Pt3AgSi6 in R-3m, No. 166
functional: BEEF-vdW
volume: 17.2 Å³ per atom

Co4Ag in R-3m, No. 166
functional: EAM (force field)
lowest optical phonon at the zone centre (negative if imaginary): 60.52 cm⁻¹

La2NiS4 in Fmmm
functional: DFT (r2SCAN)
largest spin moment on one atom: 1.122 μB

TaPd7 in I4/mmm, No. 139, (110) in-plane biaxial strain of +1.5%
functional: GFN1-xTB (tight binding)
volume: 15.4 Å³ per atom

Co2CuIn4 in C2/m, No. 12
functional: DFT (r2SCAN)
net magnetic moment: 0.44 μB per atom

Mn2AlGaN in P4/mmm, No. 123
functional: MACE-MPA-0 (machine-learned potential)
bulk modulus: 141 GPa

PdNiF6 in R-3, No. 148, parallel spins
functional: LDA+U
net magnetic moment: 0.25 μB per atom
experimental value: PdNiF6 (LiSbF6 type, R-3): saturation moment per atom = 0.177 μB (4.2 K, magnetization vs 1/H)

Li2SiSeO6 in R3, No. 146
functional: DFT (r2SCAN)
bulk modulus: 111 GPa

GaBP2 in P3m1, No. 156
functional: WC
volume: 15.6 Å³ per atom

EuNiGe3 in I4mm, No. 107, in the EuPtGe3 lattice
functional: DFT-PBEsol
remark: doubtful: the average over energy may be far from the value at the Fermi level itself, and can even change the other way
density of states within about 0.2 eV of the Fermi level: 0.822 states/eV per atom
spin polarisation near the Fermi level: 55.02 %

Ca2SrUO6 in R-3
functional: PBEsol+U+D4
volume: 15.4 Å³ per atom

CuMoSe4 in P-1, No. 2
functional: DFT-PBEsol
lattice constant a: 5.507 Å
lattice constant b: 6.081 Å
lattice constant c: 7.251 Å
density: 6.619 g/cm³
mean distance to the nearest neighbour: 2.405 Å

Ca2VO4 in I-42d, No. 122, in the ferromagnetic phase
functional: DFT-PBEsol
net magnetic moment: 0.14 μB per atom

C10H8N6 in P21, at 1.5 GPa
functional: rVV10
volume: 9.3 Å³ per atom
experimental value: C10H8N6 (P21) at ambient pressure: volume = 9.85 Å³/atom (296 K, diffraction)

LaZn2GeP in Cmcm, No. 63
functional: MACE-MPA-0 (machine-learned potential)
shear modulus (Hill average): 25.89 GPa
Young's modulus (Hill average): 68.64 GPa
Poisson's ratio (Hill average): 0.326
longitudinal speed of sound in a polycrystal: 4.099 km/s
transverse speed of sound in a polycrystal: 2.084 km/s
elastic Debye temperature: 252.8 K

CuF3 in C2/m, No. 12, [010]–[001] shear strain: +3%
functional: MACE-MPA-0+D3(BJ) (machine-learned potential)
energy relative to the unstrained cell: 0.352 meV/atom
shear stress: 0.282 GPa

ZnO in R3m, No. 160, (10-10)-plane biaxial strain: -3%, cell clamped out of plane
functional: DFT (r2SCAN)
calculated band gap: 1.23 eV
experimental value: unstrained ZnO (phase not stated): band gap = 3.2 eV (near room temperature)

Ba2GeSe2S2 in P21/m, No. 11
functional: DFT-PBEsol
remark: doubtful
hole mass (harmonic mean over directions): 0.365 m_e

Nb2CoZn in P4/mmm, No. 123
functional: DFT (r2SCAN)
density of states within about 0.2 eV of the Fermi level: 0.766 states/eV per atom
mean Fermi velocity: 3.237 10⁵ m/s

Y5Mo2S12 in C2/m, No. 12
functional: DFT-PBEsol
volume: 22.0 Å³ per atom

Au5Zn4Si in P4/mmm
functional: DFT-PBEsol
density of states within about 0.2 eV of the Fermi level: 0.245 states/eV per atom
shear modulus (Hill average): 25.12 GPa
Young's modulus (Hill average): 71.02 GPa
elastic constant C11: 144.6 GPa
elastic constant C12: 126.0 GPa
elastic constant C13: 134.1 GPa

SmNiRuGe2 in I-4m2, No. 119, under 1.5 GPa
functional: PET-OMat-S (machine-learned potential)
volume: 17.2 Å³ per atom

PuRuB4 in Cmmm, No. 65, uniaxial ε_[010] = +3%, ε_⊥ = 0
functional: hybrid DFT (HSE06)
remark: not the ground state
calculated band gap: 0.00 eV

BaSbO3 in C2/m, No. 12
functional: DFT-PBEsol
remark: without LO-TO splitting
highest zone-center phonon frequency: 568 cm⁻¹
experimental value: BaSbO3 (breathing-distorted cubic perovskite, Fm-3m): highest zone-centre phonon = 672 cm⁻¹ (powder, Raman scattering)